DFT results

Task: estimate the GGA-PBEsol result for Li$_{2}$Ni$_{2}$TeO$_{6}$ (space group C2/m, No. 12) (remark: not the ground state).
Answer: CBM effective mass 2.02 m_e

Task: estimate the PET-OMat-S (machine-learned potential) result for CoNi$_{5}$Ti (space group I4mm, No. 107).
Answer: mean atomic volume 11.5 Å^3/atom

Task: estimate the r2SCAN meta-GGA result for PtCo$_{5}$Al$_{6}$ (space group Cmmm, No. 65) (under 8 GPa).
Answer: mean atomic volume 11.4 Å^3/atom

Task: estimate the GAM result for Ge3Si3N8 (space group P-6).
Answer: K$_{0}$ 197 GPa

Q: What does DFT-LDA give for C$_{4}$H$_{8}$N$_{2}$O$_{2}$Se (space group P$\bar{1}$, No. 2) ([010] axis strained uniaxially by +1.5%)?
A: The calculated energy band gap is 2.40 eV.

Q: What does r2SCAN meta-GGA give for Sc$_{4}$CAs$_{2}$ (space group I4/mmm, No. 139)?
A: The elastic constant C$_{33}$ is 220.9 GPa, the elastic constant C$_{44}$ is 38.67 GPa, the Poisson's ratio (Voigt–Reuss–Hill average) is 0.256, the polycrystalline longitudinal sound velocity is 6.299 km/s, the transverse acoustic velocity v$_{T}$ in polycrystalline form is 3.606 km/s and the Debye temperature from elastic wave velocities is 449.6 K.

Task: estimate the HSE06 hybrid DFT result for Sb$_{2}$O$_{3}$ (space group P6$_{3}$mc, No. 186) (under 12 GPa).
Answer: calculated lowest direct bandgap 1.456 eV and optical transition energy (median) 5.802 eV
Experimentally, Sb2O3 (Pccn) has an optical gap of 3.32 eV (taking the transition as direct, at an unstated temperature, by diffuse reflectance, on a powder).

Q: What does HSE06 hybrid DFT give for Al$_{3}$AuO$_{6}$ (space group P$\bar{1}$, No. 2) (under 2 GPa)?
A: The unit-cell edge length a is 2.958 Å, the b is 5.027 Å, the lattice parameter c is 6.882 Å, the ρ$_{calc}$ is 6.268 g/cm³, the nearest-neighbor distance averaged over all atoms is 1.824 Å and the shortest bond length from Au to its first coordination sphere is 1.955 Å.

Task: estimate the r2SCAN+D3(BJ) result for C$_{6}$H$_{9}$N$_{5}$Pd (space group P$\bar{1}$, No. 2).
Answer: d$_{max}$ from H to its first coordination shell 1.092 Å

Q: What does SevenNet-l3i5 (machine-learned potential) give for Mg3Zn3Se5Te (space group P3m1)?
A: The mean atomic volume is 26.5 Å^3/atom.

Q: What does r2SCAN meta-GGA give for CaCdPH (space group P6$_{3}$mc, No. 186) (-1% equibiaxial strain in (0001))?
A: The CBM effective mass is 0.46 m_e.

Q: What does GGA-PBEsol give for YIr$_{2}$Zn$_{3}$ (space group P6/mmm, No. 191)?
A: The D(E) averaged from about 0.2 eV below to about 0.2 eV above E$_{F}$ is 0.916 states/eV per atom, the isotropic shear modulus μ (Hill approximation) is 56.15 GPa, the E$_{VRH}$ is 150.0 GPa, the elastic constant C$_{11}$ is 200.5 GPa, the elastic constant C$_{12}$ is 111.6 GPa and the elastic constant C$_{13}$ is 120.2 GPa.

Task: estimate the DFT-LDA result for palmierite-type Sr$_{3}$V$_{2}$O$_{8}$ (+1% equibiaxial strain in (10$\bar{1}$0)).
Answer: direction-averaged hole mass m$_{h}$ (harmonic mean) 2.030 m_e

Q: What does GGA-PBEsol give for Fe$_{6}$Co (space group R$\bar{3}$m, No. 166)?
A: The total magnetic moment per atom is 2.24 μB per atom.

Q: What does r2SCAN meta-GGA give for NiPt (space group Amm2) (+1% uniaxial strain along [001], other dimensions held)?
A: The calculated energy band gap is 0.00 eV.
Experimentally, unstrained Pt0.5Ni0.5 (alloy, disordered fcc, Fm-3m) has a band gap of 0 eV (a metal, no gap).

Task: estimate the DFT-LDA result for C$_{5}$Cl$_{2}$BrI$_{2}$N (space group P2$_{1}$/c, No. 14).
Answer: direction-averaged hole mass m$_{h}$ (harmonic mean) 1.562 m_e, isotropic shear modulus μ (Hill approximation) 5.15 GPa, E$_{VRH}$ 13.85 GPa and Poisson's ratio (Voigt–Reuss–Hill average) 0.345

Task: estimate the HISS+SOC result for tetragonal GaAsS4 (space group #82).
Answer: calculated lowest direct bandgap 3.976 eV, isotropic shear modulus μ (Hill approximation) 15.96 GPa, E$_{VRH}$ 38.85 GPa, elastic constant C$_{11}$ 42.16 GPa, elastic constant C$_{12}$ 0.08 GPa and elastic constant C$_{13}$ 23.42 GPa

Q: What does HSE06 hybrid DFT give for orthorhombic Pb4SSeTe2 (space group Pmmm, no. 47)?
A: The unit-cell edge length a is 4.462 Å, the b is 6.323 Å, the lattice parameter c is 8.937 Å, the ρ$_{calc}$ is 7.870 g/cm³ and the nearest-neighbor distance averaged over all atoms is 3.138 Å.

Q: What does SevenNet-0 (machine-learned potential) give for CoNiCu (space group P3m1, No. 156)?
A: The formation energy from the elements is 0.08 eV atom⁻¹.

Q: What does GGA-PBEsol give for In$_{4}$Al$_{3}$Sb$_{7}$ (space group R3m, No. 160) (R3m ordering, 14% unlike pairs)?
A: The total energy minus that of the R3m configuration in which 29% of pairs are unlike is 0.677 meV atom⁻¹.

Task: estimate the r2SCAN+D3(BJ) result for C$_{3}$BrN (space group P2$_{1}$/m, No. 11) (under 2 GPa).
Answer: calculated energy band gap 3.34 eV

Q: What does GLLB-SC give for Pb$_{2}$CdS$_{2}$Se (space group Imm2, No. 44) ([001]–[100] shear strain: +1.5%)?
A: The direction-averaged hole mass m$_{h}$ (harmonic mean) is 0.291 m_e.

Task: estimate the r2SCAN meta-GGA result for Pb$_{3}$F$_{4}$Br$_{2}$ (space group P$\bar{3}$m1, No. 164).
Answer: isotropic shear modulus μ (Hill approximation) 10.11 GPa, E$_{VRH}$ 26.47 GPa, elastic constant C$_{11}$ 52.88 GPa, elastic constant C$_{12}$ 21.63 GPa and elastic constant C$_{13}$ 13.11 GPa

Q: What does PET-OMat-S (machine-learned potential) give for CoNi$_{4}$ (space group Immm, No. 71) (remark: without LO-TO splitting)?
A: The ω$_{max}$(Γ) is 270 1/cm.

Task: estimate the r2SCAN meta-GGA result for Co$_{2}$B (space group Fddd, No. 70).
Answer: calculated energy band gap 0.00 eV
In the lab, Co2B (I4/mcm) shows a band gap of 0 eV (a metal, no gap).

Q: What does GGA-PBEsol give for CaCu3PdZn2 (space group Fmm2) (+0.8% biaxial strain in the (001) plane)?
A: The elastic strain energy is 0.968 meV atom⁻¹ and the mean in-plane normal stress in the tension-positive convention is 1.381 GPa.

Q: What does HSE06 hybrid DFT give for Mg$_{5}$Ag$_{6}$Ga (space group Immm, No. 71)?
A: The calculated energy band gap is 0.00 eV.

Q: What does GGA-PBEsol give for tetragonal TaRu (-1% equibiaxial strain in (100))?
A: The D(E) averaged from about 0.2 eV below to about 0.2 eV above E$_{F}$ is 0.993 states/eV per atom, the ⟨v$_{F}$⟩ is 4.882 10⁵ m/s, the elastic strain energy is 3.667 meV atom⁻¹ and the mean in-plane normal stress in the tension-positive convention is -3.534 GPa.

Q: What does PET-OMAD-S (machine-learned potential) give for AgZn$_{5}$ (space group Cmmm, No. 65) (remark: without LO-TO splitting)?
A: The ω$_{max}$(Γ) is 198 1/cm.

Q: What does rev-vdW-DF2 give for MoSnO2 (space group P3m1)?
A: The formation energy from the elements is -1.31 eV atom⁻¹.

Q: What does GLLB-SC give for beta-CuCNS (space group R3m)?
A: The direction-averaged hole mass m$_{h}$ (harmonic mean) is 0.733 m_e.

Task: estimate the r2SCAN meta-GGA result for AgMnTe2 (space group Cm).
Answer: unit-cell edge length a 7.118 Å, b 4.231 Å, lattice parameter c 7.482 Å, ρ$_{calc}$ 6.405 g/cm³, nearest-neighbor distance averaged over all atoms 2.738 Å and angle β between the conventional lattice vectors a and c 105.9 °